Benchmark for hilgardite-type Ca2B5O9Br

Volume: calculated: r²SCAN 11.86 Å³/atom | experiment: 11.87 Å³/atom (diffraction)